{"formula": "HfGeO4", "sg": "Cmmm", "xc": "HSE06@PBE", "computed smallest direct gap [eV]": 3.223}
{"formula": "tetragonal InAl2P3", "sg": "I-4m2", "xc": "GFN1-xTB (tight binding)", "VRH shear modulus G [GPa]": 31.32, "modulus of elasticity (Hill average) [GPa]": 81.80, "elastic stiffness constant C11 [GPa]": 118.7, "elastic stiffness constant C12 [GPa]": 37.09, "elastic stiffness constant C13 [GPa]": 56.94, "elastic stiffness constant C33 [GPa]": 93.81}
{"formula": "rhombohedral AgCo7O8", "sg": "R-3m", "case": "uniaxial strain ∥ [0001]: +1.5%", "xc": "DFT-PBE", "largest atomic spin magnetic moment [μB]": 2.434, "strain energy per atom [meV/atom]": 0.598, "uniaxial stress (tension positive) [GPa]": 1.280}
{"formula": "NaMn2InS4", "sg": "I-42m", "xc": "hybrid DFT (HSE06)", "computed smallest direct gap [eV]": 3.283, "largest atomic spin magnetic moment [μB]": 4.413}
{"formula": "hexagonal Ga2NP", "sg": "P-6m2", "case": "in the unit cell of Al2NP", "xc": "PBE+D4", "remark": "doubtful", "density of states within about 0.2 eV of the Fermi energy [states/eV per atom]": 0.057}
{"formula": "rock-salt PbSe", "sg": "Fm-3m", "case": "uniaxial strain ∥ [110]: +1.6%", "xc": "GFN1-xTB (tight binding)", "strain energy per atom [meV/atom]": 1.318, "uniaxial stress (tension positive) [GPa]": 1.040}
{"formula": "fluorite-type PtSn2", "xc": "DFT (r2SCAN)", "bulk modulus B0 [GPa]": 105}
{"formula": "orthorhombic FeCo2Ni", "sg": "Cmmm", "xc": "DFT-PBE", "volume [Å^3/atom]": 11.1}
{"formula": "tetragonal Lu2O3", "sg": "P-4m2", "experimental value": "Lu2O3 (cubic, Ia-3): band gap = 5.8 eV", "xc": "hybrid DFT (HSE06)", "computed smallest direct gap [eV]": 2.640}
{"formula": "β-Sb2Te3", "case": "under an applied pressure of 2 GPa", "experimental value": "Sb2Te3 (R-3m) at ambient pressure: volume = 31.24 Å³/atom (diffraction)", "xc": "PBE+D3(BJ)", "volume [Å^3/atom]": 29.3}
{"formula": "2H-CuGaO2", "sg": "P63/mmc", "xc": "PBEsol+D4", "static dielectric constant ε0": 10.4}
{"formula": "monoclinic TaWMo2", "sg": "P2/m", "case": "+2% biaxial strain in (001), no Poisson relaxation", "xc": "PBEsol+SOC", "density of states within about 0.2 eV of the Fermi energy [states/eV per atom]": 0.427, "avg. Fermi velocity vF [10⁵ m/s]": 6.778}
{"formula": "trigonal GaAlP2", "sg": "P3m1", "case": "under an applied pressure of 2 GPa", "xc": "DFT-PBE", "unit cell dimension a [Å]": 3.852, "c-axis lattice parameter [Å]": 6.340, "crystallographic density Dx [g/cc]": 3.233, "⟨dNN⟩ [Å]": 2.363, "smallest first-neighbour distance of aluminum [Å]": 2.359, "maximum first-shell bond length around aluminum [Å]": 2.373}
{"formula": "tetragonal La2ScBiO6", "sg": "P4/mmm", "case": "under an applied pressure of 3 GPa", "xc": "revPBE", "density of states within about 0.2 eV of the Fermi energy [states/eV per atom]": 0.457}
{"formula": "beta-Si3N4", "sg": "P6_3/m", "experimental value": "Si3N4 (amorphous): band gap = 5.0 eV (stoichiometric)", "xc": "PBEsol+D3(BJ)", "computed Eg [eV]": 4.06}
{"formula": "KNaZn2F6", "sg": "Fm-3m", "case": "at 12 GPa", "xc": "PET-OMAD-S (machine-learned potential)", "lowest zone-centre optic mode frequency (negative when imaginary) [cm^-1]": -145.8}
{"formula": "AlBN2", "sg": "P-6m2", "xc": "HSE06@PBE", "computed Eg [eV]": 3.78}
{"formula": "ZrZn", "sg": "Pm-3m", "experimental value": "volume = 18.56 Å³/atom (diffraction)", "xc": "DFT-PBEsol", "volume [Å^3/atom]": 17.8}
{"formula": "TaWMoRu", "sg": "F-43m", "case": "+2% biaxial strain in the (001) plane", "xc": "MACE-MPA-0 (machine-learned potential)", "volume [Å^3/atom]": 16.2}
{"formula": "orthorhombic Ag2Sc2TeSe3", "sg": "Fmm2", "xc": "DFT-PBEsol", "direction-averaged hole mass mh (harmonic mean) [m0]": 0.756, "VRH shear modulus G [GPa]": 6.20, "modulus of elasticity (Hill average) [GPa]": 17.88, "polycrystalline Poisson's ratio ν (Hill average)": 0.443, "longitudinal sound velocity vl (polycrystalline) [km/s]": 3.487}
{"formula": "tetragonal B2S2Te", "sg": "I4_1md", "case": "uniaxial strain ∥ [110]: -3.6%", "xc": "DFT-PBE", "volume [Å^3/atom]": 16.7}
{"formula": "cubic V6FePt", "sg": "Pm-3", "xc": "SevenNet-l3i5 (machine-learned potential)", "volume [Å^3/atom]": 13.1}
{"formula": "rhombohedral Li2Cd2NAs", "sg": "R3m", "case": "under an applied pressure of 10 GPa", "xc": "DFT-PBE", "density of states within about 0.2 eV of the Fermi energy [states/eV per atom]": 0.091}
{"formula": "trigonal Cd2HgZnTe4", "sg": "P3m1", "case": "ordering with P3m1 symmetry, 30% of pairs unlike", "xc": "DFT-PBEsol", "E_rel (reference: P3m1 ordering, 20% unlike pairs) [meV/atom]": 0.383}